NiAs2O6 (P-31m) by DFT-PBE => maximum site-projected spin moment 1.635 μ_B [measured: ordered moment = 2.11 μB (for Ni)]
In2PAs (P3m1), Ge-on-In substitution (Ge_In) (next to 1 As and 3 P), dopant: Ge, 5.56% by DFT-HSE06 => maximum site-projected spin moment 0.098 μ_B
MnSbS3 (R-3) by DFT-PBEsol => maximum site-projected spin moment 2.799 μ_B
tetragonal lead titanate, In-on-Pb substitution (In_Pb), dopant: In, 16.7% by DFT-PBE (remark: doubtful) => maximum site-projected spin moment 0.169 μ_B
K2NaGaAs2 (C2/c), Ti-on-Ga substitution (Ti_Ga), 1 out of 4 by DFT-r2SCAN => maximum site-projected spin moment 0.793 μ_B
CoFe (10-10) surface (R-3m), 3.6 Å thick film by DFT-PBEsol => maximum site-projected spin moment 2.772 μ_B
Mo4SSe3Te4 (P3m1), neutral Mo-on-Se antisite defect (Mo_Se) (site 3 of 3), 48-atom host supercell by r2SCAN+rVV10 (remark: doubtful) => maximum site-projected spin moment 1.430 μ_B
TiVS4 (P2/m), sheet, 1 layer by DFT (LDA) (remark: doubtful) => maximum site-projected spin moment 0.001 μ_B, near-EF spin polarization 12.77 %
KCrF3 (C2/m) by DFT-HSE06 => maximum site-projected spin moment 3.745 μ_B [measured: ordered moment = 3.34 μB (monoclinic perovskite (I112/m), for Cr, 10 K, neutron powder diffraction)]
rhombohedral chromium(III) chloride by DFT-HSE06 => maximum site-projected spin moment 3.007 μ_B [measured: ordered moment = 2.86 μB (for Cr, at 5.5 K, by neutron diffraction, on a single crystal)]
Ba2LaRuO6 (R-3) by optB86b-vdW => maximum site-projected spin moment 1.950 μ_B [measured: Ba2LaRuO6 (P-1): ordered moment = 1.96 μB (powder, for Ru, neutron diffraction)]
MnSb2Se4 (P-1) by HSEsol (remark: not the ground state) => maximum site-projected spin moment 4.479 μ_B
R-manganese dioxide (100) surface, 4.5 Å thick film by PBE+U (remark: not the ground state) => maximum site-projected spin moment 3.186 μ_B
SnSiO4 (I-4), F-on-O substitution (F_O), dopant: F, 5% by DFT-PBEsol (remark: doubtful) => maximum site-projected spin moment 0.114 μ_B
M'-yttrium tantalate, neutral interstitial Li atom (Li_i), 24-atom host supercell by RPBE => maximum site-projected spin moment 0.264 μ_B
zircon-type thorium germanate, Ta-on-Th substitution (Ta_Th), 1 out of 6 by DFT-PBEsol (remark: doubtful: differences from other cells or methods may come from unequal k-meshes, smearings or other settings) => maximum site-projected spin moment 0.449 μ_B
Co2NiCl5Br (Cm) by r2SCAN0 => maximum site-projected spin moment 2.719 μ_B
rutile vanadium dioxide (P42/mnm) by DFT-HSE06 => maximum site-projected spin moment 1.027 μ_B
H4MnO2BrCl (Cm) by TPSS => maximum site-projected spin moment 4.475 μ_B
V2AlGaO6 (R3) by AM05 => maximum site-projected spin moment 1.811 μ_B
K3ClI2 (P-3m1), Te-on-I substitution (Te_I), 1 out of 8 by DFT-r2SCAN (remark: doubtful) => maximum site-projected spin moment 0.651 μ_B
GaAlSb2 (P3m1), neutral Sb-site vacancy (V_Sb) (next to 1 Al and 3 Ga), 36-atom host supercell by DFT-HSE06 => maximum site-projected spin moment 0.104 μ_B
CrBr2 (C2/m) by PBE+D3(BJ) (remark: not the ground state) => maximum site-projected spin moment 3.478 μ_B
gadolinium scandate (P-3m1) by DFT-PBE => maximum site-projected spin moment 6.743 μ_B
MnTiSe3 (P1) by HSEsol => maximum site-projected spin moment 4.124 μ_B
VW2NbS8 (Pmm2), neutral S-site vacancy (v_S) (site 3 of 4), 24-atom host supercell by DFT-HSE06 => maximum site-projected spin moment 1.227 μ_B
Rb4MoS4 (P-43m) by r2SCAN+rVV10 => maximum site-projected spin moment 1.479 μ_B
CdCl2-type CoCl2 (R-3m), sheet, 3 layers by HSE03 => maximum site-projected spin moment 2.686 μ_B
CsKTeCl6 (F-43m), neutral Cs-site vacancy (V_Cs), 36-atom host supercell by DFT (LDA) => maximum site-projected spin moment 0.040 μ_B
ZrTi3O8 (Pm), neutral Ti vacancy (site 2 of 3), 24-atom cell by DFT-r2SCAN (remark: doubtful: differences from other cells or methods may come from unequal k-meshes, smearings or other settings) => maximum site-projected spin moment 0.651 μ_B
TiMo2CrB4 (Amm2) by DFT-HSE06 => maximum site-projected spin moment 2.073 μ_B
manganese sulfide (R-3m) by r2SCAN+rVV10 => maximum site-projected spin moment 4.301 μ_B [measured: MnS (α, Fm-3m): ordered moment = 5 μB (for Mn, low temperature, neutron diffraction)]